DFT results

DFT (r2SCAN) predicts that tetragonal Ir5Pt (P4/mmm) has a volume of 14 Å³ per atom.

r²SCAN+rVV10 gives Tl3Pb2Br8 (C2/m) a volume of 36 Å³ per atom.

DFT (r2SCAN) gives monoclinic Hg2PuF8 (C2) a volume of 15 Å³ per atom.

r²SCAN+rVV10 gives tetragonal PrPdSb2 (P4/nmm) a volume of 25 Å³ per atom. As measured, it has a volume of 24.59 Å³/atom (diffraction).

r²SCAN+rVV10 predicts that KHo2CuSe4 (Cmcm) has a volume of 25 Å³ per atom. Measurements on it find a volume of 25.16 Å³/atom (diffraction).

DFT (r2SCAN) gives trigonal NaBaAsF6 (P312) a volume of 17 Å³ per atom.

DFT (r2SCAN) gives orthorhombic Mg5In2Sn (Immm) a volume of 23 Å³ per atom.

DFT (r2SCAN) predicts that trigonal Ba3ZnTe2O9 (P-3m1) has a volume of 14 Å³ per atom.

DFT (r2SCAN) gives rhombohedral PbHg2TeO6 (R-3) a volume of 14 Å³ per atom.

DFT (r2SCAN) predicts that RuTeSe (P21/c) has a volume of 21 Å³ per atom.

DFT (r2SCAN) predicts that Ti6RhPt5 (C2/m) has a volume of 15 Å³ per atom.

DFT (r2SCAN) predicts that monoclinic Na2(O2)Cl (C2/m) has a volume of 17 Å³ per atom.

DFT (r2SCAN) predicts that triclinic Sr2B5O9(OH)·H2O (P1) has a volume of 10 Å³ per atom. When it is measured, the volume is 9.97 Å³/atom (296 K, diffraction).

r²SCAN+U gives Ag2FeF6 (C2/m) a volume of 14 Å³ per atom.

DFT (r2SCAN) predicts that orthorhombic Bi2TaO5F (Pca2_1) has a volume of 14 Å³ per atom.

r²SCAN+rVV10 predicts that tetragonal SrEuH2I2 (P4mm) has a volume of 25 Å³ per atom.

r²SCAN+U predicts that trigonal Rb3NaPu2O9 (P-3m1) has a volume of 16 Å³ per atom.

DFT (r2SCAN) gives orthorhombic MnZnB (Cmcm) a volume of 11 Å³ per atom.

DFT (r2SCAN) gives tetragonal aluminum vanadate (AlVO4) (I-4) a volume of 20 Å³ per atom.

DFT (r2SCAN) predicts that monoclinic PdPtSn2 (P2_1/m) has a volume of 19 Å³ per atom.

DFT (r2SCAN) predicts that La8PtAg2 (C2/m) has a volume of 31 Å³ per atom.

DFT (r2SCAN) gives NiCuSn4 (P4/mmm) a volume of 21 Å³ per atom.

DFT (r2SCAN) gives tetragonal Ca2Pd2Pt2As3 (I-4m2) a volume of 20 Å³ per atom.

DFT (r2SCAN) predicts that cubic Li13P4N10Br3 (Fm-3m) has a volume of 11 Å³ per atom. When it is measured, the volume is 11.70 Å³/atom (298 K, diffraction).